DFT results

Within DFT (PBEsol), Hf3SnO8 (space group P3m1, trigonal) is found to have a computed minimum direct band gap of 3.884 eV.
Pt4SiGe3 (space group I4mm) was studied in MACE-MPA-0 (machine-learned potential), where its lowest q = 0 optical phonon frequency ν_opt (minus sign if imaginary) equals 43.57 cm-1.
Within DFT (PBE), Nb2O5 (space group P2/m, monoclinic) is found to have a computed VBM–CBM gap of 1.55 eV. When it is measured, the band gap is 3.1 eV (monoclinic, powder, diffuse reflectance spectroscopy).
Within PBEsol+U, Ga2Zn2CdO6 (space group R3m, rhombohedral) is found to have a computed minimum direct band gap of 0.375 eV.
FeBi2ScO6 (space group R3, rhombohedral) was studied in PBE0, where its largest local spin magnetic moment μ_spin equals 4.200 μ_B.
HfTiCrN3 (space group I4mm, tetragonal) (under +2.25% shear between [110] and [001]) was studied in DFT (PBEsol), where its electronic DOS in a window of about ±0.2 eV centered on the Fermi energy equals 0.361 states/eV per atom, its spin polarization near the Fermi level equals -7.17 %, its largest local spin magnetic moment μ_spin equals 2.151 μ_B, its strain energy equals 1.842 meV atom⁻¹ and its τ equals 2.618 GPa.
Within r2SCAN meta-GGA, PdAu4Cu3Sn4 (space group C2/m) (at 6 GPa) is found to have a cell volume per atom of 17.4 A^3/atom.
Within revPBE, ZnPd2Ni (space group P4/mmm, tetragonal) is found to have an electronic DOS in a window of about ±0.2 eV centered on the Fermi energy of 0.830 states/eV per atom, a mean Fermi speed of 2.652 10⁵ m/s and a spin polarization near the Fermi level of -60.82 %.
Within DFT (PBE), NbTaYLaO8 (space group P2, monoclinic) ((001) biaxial strain, ε = +0.75%) is found to have a directional harmonic mean hole mass ⟨1/mh*⟩⁻¹ of 1.865 m₀, a strain energy of 0.981 meV atom⁻¹ and a mean in-plane normal stress in the tension-positive convention of 1.563 GPa.
Cd6S5Se (space group P3m1) was studied in AM05, where its electron effective mass m* equals 0.10 m₀.
Within PBE+D3(BJ), GaIn3Se2S2 (space group P3m1, trigonal) (under biaxial strain of +3% in the (0001) plane, other dimensions fixed) is found to have an average nearest-neighbor distance of 2.583 angstrom, a shortest Ga nearest-neighbour distance of 2.480 angstrom and a largest Ga–ligand distance in the first coordination shell of 2.634 angstrom.
Within PET-MAD-S 1.6 (machine-learned potential), GaAlPBi (space group Pmm2, orthorhombic) is found to have a shear modulus (VRH average) of 31.27 GPa, a Young's modulus E in the Hill approximation of 79.35 GPa, a Hill-averaged Poisson ratio of 0.269, a longitudinal wave velocity of the polycrystalline aggregate of 4.270 km/s, a S-wave velocity of the polycrystalline material of 2.400 km/s and a Debye temperature from elastic constants of 269.3 K.
IrTiO4 (space group P2_1/c, monoclinic) was studied in DFT (PBEsol), where its cell volume per atom equals 10.5 A^3/atom.
cubic K2SiF6 (space group Fm-3m) was studied in DFT-LDA, where its cell volume per atom equals 12.5 A^3/atom. Experiment gives it a volume of 14.99 Å³/atom (diffraction).
Ni4FeLi3O8 (space group C2/m, monoclinic) was studied in r2SCAN meta-GGA, where its largest local spin magnetic moment μ_spin equals 4.050 μ_B.
ScInO3 (space group R32) (+1% biaxial strain in the (0001) plane) was studied in DFT (PBE), where its strain energy equals 2.241 meV atom⁻¹ and its mean in-plane normal stress in the tension-positive convention equals 3.038 GPa.
GaB3N2P2 (space group Pmm2, orthorhombic) was studied in rVV10, where its computed minimum direct band gap equals 1.429 eV.
HgLiPO4 (space group Pnma, orthorhombic) was studied in DFT (PBEsol), where its cell volume per atom equals 12.1 A^3/atom. As measured, HgLiPO4 (P-421m) has a volume of 12.14 Å³/atom (293 K, diffraction).
MoW4N5 (space group Cm, monoclinic) (at 4 gigapascals) was studied in r2SCAN meta-GGA, where its largest W–ligand distance in the first coordination shell equals 2.205 angstrom and its relative volume change equals -1.016 %.
GeYGa3Te7 (space group P3m1, trigonal) was studied in rVV10, where its cell volume per atom equals 29.9 A^3/atom.
rhombohedral graphite (C) (initialized in the C2/m phase) was studied in rVV10 (remark: doubtful: the gap is so narrow that the bands may be crossed or inverted), where its computed VBM–CBM gap equals 0.02 eV. Experiment gives C (phase not stated) a band gap of 5.3 eV.
Within r²SCAN+rVV10, Al2SeS (space group R3m) is found to have an electron effective mass m* of 0.50 m₀.
Within PBE+U, Ni3AsO4F3 (space group R3, rhombohedral) is found to have a cell parameter a of 12.19 angstrom and a unit cell dimension c of 3.832 angstrom.
Mg2HfZrO6 (space group P4/mmm) was studied in DFT (PBEsol) (remark: without LO-TO splitting), where its ω_max(Γ) equals 867 cm-1.
wurtzite MgTe (at 6 gigapascals) was studied in GW (G0W0 from LDA), where its computed minimum direct band gap equals 4.102 eV. Measurements on MgTe (β, wurtzite, P63mc) at ambient pressure find a band gap of 3.49 eV (direct).
Within optB88-vdW, Bi2S3 (space group R-3m, rhombohedral) ((0001) biaxial strain, ε = +0.75%) is found to have a strain energy of 0.876 meV atom⁻¹ and a mean in-plane normal stress in the tension-positive convention of 0.689 GPa.
Within PBE+D3(BJ), In3P2Sb (space group Imm2) (remark: doubtful) is found to have a Debye temperature from elastic constants of 247.7 K.
Within GW (G0W0 from PBE), vacancy-ordered double perovskite Cs2TeCl6 (at 1 gigapascals) is found to have a computed minimum direct band gap of 4.267 eV.
NbW3S8 (space group Cmcm) was studied in DFT-LDA (remark: doubtful), where its electronic DOS in a window of about ±0.4 eV centered on the Fermi energy equals 0.253 states/eV per atom.
Within PET-MAD-S 1.6 (machine-learned potential), GeSi2 (space group P-3m1) (+1.2% uniaxial strain along [1-100]) is found to have a cell volume per atom of 21.1 A^3/atom.
AlBN2 (space group R3m) was studied in DFT-LDA, where its formation enthalpy equals -1.23 eV per atom.
Within r2SCAN meta-GGA, Pt8Ge3Si5 (space group Pm) is found to have a formation enthalpy of -0.61 eV per atom.